1. cubic FeTa in Pm-3m: PET-OMat-S (machine-learned potential) average volume per atom 14.4 Å^3/atom
2. orthorhombic GaIn2Sb3(100) surface in Imm2, 6.8 Å film: r2SCAN meta-GGA E_surf 0.49 J/m^2
3. orthorhombic PbSe in Cmcm: DFT (PBEsol) computed E_g (direct) 0.650 eV [lab value: PbSe (rocksalt, Fm-3m): smallest direct gap 0.29 eV (300 K, direct)]
4. Ge2STe in Cm, neutral Ge vacancy (site 1 of 2), 36-atom cell, from the pure elements: PET-MAD-S 1.6 (machine-learned potential) (remark: doubtful: it relaxed to a cell whose proportions differ from the given one's by over 8%) energy of formation -0.20 eV
5. SrSnP, (100) film, about 9 Å thick (on the ordered crystal's own axes), with Ga for the outermost Sn: r2SCAN meta-GGA (remark: doubtful) DOS near E_F (about ±0.2 eV) 0.260 states/eV per atom
6. monoclinic S3Sb4Te3(010) surface in C2/m, 4.1 Å film: DFT-LDA ⟨d_NN⟩ 2.541 Å, distance between the top and bottom atomic planes of the slab 2.805 Å, closest atom–atom distance 2.416 Å
7. I2Mg, two-dimensional crystal: HSE06 hybrid DFT ionization potential 7.04 eV
8. monoclinic In6SSe5 in Cm: r²SCAN+D3(BJ) average volume per atom 29.1 Å^3/atom
9. rock-salt SeSn(001) surface, 12.1 Å film: DFT (PBE) E_surf 0.10 J/m^2
10. orthorhombic As2Ga3Sb(010) surface in Imm2, 18.5 Å film: DFT (PBEsol) ionization potential 4.59 eV
11. hexagonal As3GaTi2 in P-6m2: r2SCAN meta-GGA computed bandgap 0.00 eV
12. hexagonal Mo3NaS3 in P63/m, Cd dopant on a Na site (Cd_{Na}), 1 in 4: DFT-LDA (remark: doubtful: it includes the strain energy of another functional's geometry) ΔE_sub 2.13 eV
13. monoclinic NbO8TaY2 in P2: DFT (PBE) mean Y–neighbor distance (8 nearest neighbors) 2.386 Å
14. Sn2TiSiO8 in Immm: SevenNet-l3i5 (machine-learned potential) bulk elastic modulus 198 GPa
15. rhombohedral CeO2S2Zr in R3m, two-dimensional crystal, 1 layer: HSE06 hybrid DFT (remark: doubtful) conduction band minimum below the vacuum level 5.49 eV
16. orthorhombic Co2Fe(001) surface in Cmcm, 8.1 Å film: DFT (PBEsol) E_surf 2.41 J/m^2
17. cubic NSc(110) surface, 9.5 Å film: DFT-LDA (remark: doubtful: it includes the strain energy of another functional's geometry) E_surf 3.03 J/m^2
18. AgSe in F-43m, (110) surface, 12.4 Å film: DFT (PBE) electron work function 5.81 eV
19. trigonal MgO2Zn in P3m1, Ga dopant on a Zn site (Ga_{Zn}) (site 3 of 3), 16.7% Ga: HSEsol computed largest E_g near the Fermi energy 0.369 eV, computed energy gap between occupied and unoccupied states 0.000 eV [lab value: MgO2Zn (alloy, P63mc): band gap 4.5 eV (film)]
20. MoSeTe, two-dimensional crystal: GLLB-SC hole effective mass (harmonic mean over directions) 0.779 m_e
21. Mg7Zn in P-6m2: DFT (PBE) (remark: doubtful) DOS near E_F (about ±0.4 eV) 0.364 states/eV per atom
22. hcp Cu(0001) surface in P63/mmc, 22.7 Å film: MEAM (force field) E_surf 1.15 J/m^2 [lab value: Cu (Fm-3m): mean surface energy 1.67 J/m² (near melting point)]
23. orthorhombic Ca2CdGe in Fmmm: DFT (PBE) a-axis length 7.964 Å, b-axis lattice constant 10.16 Å, cell parameter along the c axis 10.20 Å
24. cubic S2Sn(110) surface in Pa-3, 9.0 Å film: DFT (PBE) E_surf -0.10 J/m^2